Computed values

1. CaCu5-type YCo5: PBEsol unit-cell edge length a 4.838 Å, lattice parameter c 3.897 Å, ρ_calc 8.063 g cm⁻³, ⟨dNN⟩ 2.463 Å, minimum distance from Y to its nearest neighbors 2.793 Å, longest Y–neighbour distance in the first coordination sphere 3.106 Å; vs experimental value: a = 4.94, c = 3.98 Å, density 7.59 g/cm³ (hexagonal)
2. YScN2 (P4/mmm), +2% uniaxial strain along [110]: SevenNet-0 (machine-learned potential) lowest zone-center optical phonon frequency (negative if imaginary) 115.0 1/cm
3. zirconium chloride (No. 13), -3% uniaxial strain parallel to [010]: PBE+D3(BJ) longest Zr–neighbour distance in the first coordination sphere 2.667 Å, average strain perpendicular to the loading direction 0.711 %
4. HfSnS4 (No. 15): PET-OMAD-S (machine-learned potential) polycrystalline shear wave velocity 1.957 km/s, Debye temperature (elastic) 226.2 K
5. Ba3CrAsSb2 (No. 64): PBE E_form -0.79 eV/atom
6. K2SbNbO6 (No. 6), [100]–[010] shear strain: +3%: r2SCAN ⟨dNN⟩ 2.110 Å, minimum distance from Sb to its nearest neighbors 1.977 Å, longest Sb–neighbour distance in the first coordination sphere 2.004 Å
7. Na3AuH4O4 (No. 8): PBEsol volume per atom 10.2 A^3/atom
8. indium monoarsenide: revTPSS bulk modulus B0 54 GPa; vs experimental value: bulk modulus 59.2 GPa (4-coordinated)
9. rhombohedral moly disulfide, (0001) biaxial strain, ε = +0.75%: PBE0@PBE computed band gap Eg 1.87 eV
10. TaHfPt2Te8 (No. 10): PET-MAD-S 1.6 (machine-learned potential) (remark: doubtful: it relaxed to a cell whose proportions differ from the given one's by over 8%) lowest zone-center optical phonon frequency (negative if imaginary) -72.87 1/cm
11. TiMoRu3Ir3 (No. 99): PBEsol volume per atom 14.0 A^3/atom
12. Ni3ZnNb2O9 (P3c1): PBE+U largest single-site spin moment (m_max) 1.780 μ_B
13. SrSnTi2O6 (No. 123): PBE (remark: doubtful) electron band mass 0.64 m₀
14. Ni9Ga3C (P4/mmm), +0.75% biaxial strain in the (001) plane: PBE strain along the (001) plane normal -1.039 %
15. Li2PdAl (No. 216), with the lattice vectors of Li2AgAl: PBEsol ⟨dNN⟩ 2.696 Å, average of the 8 shortest interatomic distances from the Pd site 2.696 Å
16. Sn2Si3Ge5 (No. 5), -2% uniaxial strain parallel to [100]: GFN1-xTB (tight binding) energy difference ΔE with respect to the unstrained lattice 2.489 meV/atom, σ_uniaxial (tensile > 0) -1.585 GPa